DFT-r2SCAN run on Fe2Pd8Ag (space group C2/m) finished: μ0M = 0.65 T, spin polarization of the density of states at the Fermi level = -65 %
r2SCAN+U+rVV10 run on monoclinic CsZnVCl₆ (space group C2, monoclinic) finished: E above hull = 46 meV atom⁻¹, density ρ = 2.89 g/cm^3
r2SCAN+U run on triclinic NiTiO₃ (nickel titanate) (space group P1, triclinic) finished: atomic volume = 10.1 A^3/atom [experiment: NiTiO3 (R-3): volume = 10.08 Å³/atom (diffraction)]
r2SCAN+rVV10 run on monoclinic Cu₂ScTe₃ (space group C2/m, monoclinic) finished: unscreened plasma frequency = 2.50 eV, √⟨v_F²⟩ = 3.95 ×10⁵ m/s, ρλ = 32.1 ×10⁻¹⁶ Ω m², smallest intraband plasma frequency = 1.74 eV, maximum plasma frequency = 3.43 eV, product of resistivity and electron mean free path along the most favourable axis = 16.7 ×10⁻¹⁶ Ω m²